Computed values

With PBEsol, we obtain for PdPtTe₄ (space group P2₁/c, No. 14) (uniaxial [001] strain of +1.2%) a cell volume per atom of 23.9 Å3/atom.

With SevenNet-l3i5 (machine-learned potential), we obtain for NaVO2 (space group R-3m) (remark: not the ground state) a cell volume per atom of 11.1 Å3/atom.

Calculations on wurtzite BN (-2% (112̄0) biaxial strain) with non-SCC DFTB (tight binding) yield a cell volume per atom of 6.1 Å3/atom. When unstrained BN (F-43m) is measured, the volume is 5.91 Å³/atom (diffraction).

With HSE06@PBE, we obtain for AlGa₅N₂P₄ (space group Cm, No. 8) (uniaxial [010] strain of -2%) a calculated bandgap of 0.97 eV.

With PBEsol, we obtain for AlGa₅P₆ (space group P3m1, No. 156) a theoretical density of 3.855 g/cm^3, an average nearest-neighbor distance of 2.354 Å, a cell parameter a of 3.837 Å, a c lattice constant of 18.97 Å and an avg. NN distance at the P site (4 neighbors) of 2.357 Å.

With MS2, we obtain for ZrHfO₄ (space group Pmn2₁, No. 31) a calculated minimum direct band gap of 4.047 eV.

Calculations on In₄O₄SeS (space group P6̄m2, No. 187) (-1% (0001) biaxial strain) with AM05 yield an elastic strain energy of 1.899 meV/atom and an average in-plane stress (tensile positive) of -1.941 GPa.

Calculations on NiSi₂ (space group Fm3̄m, No. 225) (at a pressure of 4 GPa) with PBE yield a cell volume per atom of 13.1 Å3/atom. As measured, NiSi2 (Fm-3m) at ambient pressure has a volume of 13.17 Å³/atom (diffraction).

Calculations on CdNa₆I₈ (space group Fm3̄m, No. 225) with LDA yield a CBM effective mass of 0.39 mₑ.

With PBE, we obtain for Si₅GeP₈ (space group Pm, No. 6) an avg. NN distance at the P site (3 neighbors) of 2.283 Å.

Calculations on NaS (space group P6₃/mmc, No. 194) with r2SCAN yield a D(E) averaged from about 0.2 eV below to about 0.2 eV above EF of 1.939 states/eV per atom, a Fermi velocity averaged over the Fermi surface of 1.272 10⁵ m/s and a total energy with respect to the P6̄2m structure of 675.5 meV/atom.

With PBE, we obtain for TiN a C44 of 164.7 GPa, a Poisson's ratio νH in the Hill approximation of 0.225, a longitudinal wave velocity of the polycrystalline aggregate of 9.897 km/s, a vt (polycrystal) of 5.897 km/s and a θD from the mean sound velocity of 914.0 K. In the lab, TiN (Fm-3m) shows a C44 of 163 GPa (cubic), a Poisson's ratio of 0.222 (ceramic, hot isostatically pressed at 180 MPa, about 99.3% dense, vibrating discs), a longitudinal speed of sound of 9.4 km/s (Brillouin scattering), a transverse speed of sound of 5.72 km/s (Brillouin scattering) and a Debye temperature of 636 K (B1, calorimetric, computed per mole of metal atoms only, low-temperature specific heat).

Calculations on AlBNP (space group P3m1, No. 156) (-1% (0001) biaxial strain) with LDA yield an elastic strain energy of 3.204 meV/atom and an average in-plane stress (tensile positive) of -4.685 GPa.

Calculations on Al2AsSb (space group R3m) with PET-OMat-S (machine-learned potential) (remark: without LO-TO splitting) yield a maximum zone-center phonon frequency (no LO-TO splitting) of 349 cm⁻¹.

With PBEsol, we obtain for EuTe (space group Fm-3m) (remark: doubtful) a D(E) averaged from about 0.2 eV below to about 0.2 eV above EF of 0.731 states/eV per atom and a spin polarization near the Fermi level of 83.32 %.

With LDA, we obtain for AuInSb₂ (space group R3m, No. 160) a cell volume per atom of 30.6 Å3/atom.